Y4HgTe3 [Cmmm] by r2SCAN+rVV10, from the optical spectrum => plasma frequency of the conduction electrons 2.57 eV
RuCu2Ga3 [Cmmm] by PBEsol => ρph(300 K) along the most conductive axis 7.74 μΩ cm, ratio of the largest to the smallest principal resistivity 4.29, electrical resistivity of a square nanowire 8 nm wide at room temperature 12.0 μΩ cm
GaAsBr [P-3m1] by r2SCAN+rVV10 => avg. intralayer electron eff. mass 0.11 m_0
RbIBr2 (rubidium dibromoiodate) [I4/mcm] by r2SCAN+rVV10 => theoretical smallest direct gap 2.00 eV
LiSnN [P63mc] by HSE06 => theoretical energy gap 1.39 eV
KCuTe2 [P4/mbm] by r2SCAN+rVV10 => theoretical energy gap 0.42 eV
Sc2W2AlC2N [P63/mmc] by r²SCAN => cell volume per atom 13.2 Å³/atom
MgAl2GeSb4 [I-4] by r2SCAN+rVV10 => ρ_calc 4.40 g/cm^3, E_compound − E_competing phases 71 meV per atom, cohesive energy per atom 3.22 eV atom⁻¹
NaInSe2 [R-3m] by r²SCAN => high-frequency dielectric constant ε∞ (r2SCAN) 6.47
TlSbSe2 [R3m] by r2SCAN+rVV10 => cell volume per atom 28.4 Å³/atom [experiment: TlSbSe2 (Cmmm): volume 28.21 Å³/atom (diffraction)]
Cs3ScV2O8 [P-3m1] by r²SCAN => static dielectric constant ε0 12.9
Cs2TlSbBr6 [Fm-3m], temperature: 300, doping: 18 by a constant relaxation time in r2SCAN with spin-orbit coupling => n-type Seebeck coefficient S at 10¹⁸ cm⁻³ and 300 K (CRTA) -276 μV K⁻¹, Seebeck coefficient at room temperature and a hole concentration of 10¹⁸ cm⁻³ in the constant relaxation time approximation 246 μV K⁻¹